Computed values

- Tl2SeI4 (I4/mmm): PET-OMAD-S (machine-learned potential) lowest optical-branch frequency at the BZ center (negative for an imaginary mode) 18.99 cm^-1
- CrAu4 (C2/m), +4.5% biaxial strain in the (001) plane: r²SCAN cell volume per atom 17.6 A^3/atom
- Ag2Pt (I4/mmm): AM05 N(E) within ~0.2 eV of EF 0.419 states/eV per atom, average Fermi velocity 8.111 10⁵ m/s
- MoO3 (P6322): MACE-MPA-0 (machine-learned potential) cell volume per atom 12.2 A^3/atom [experiment: MoO3 (Pnma): volume = 12.68 Å³/atom (293 K, diffraction)]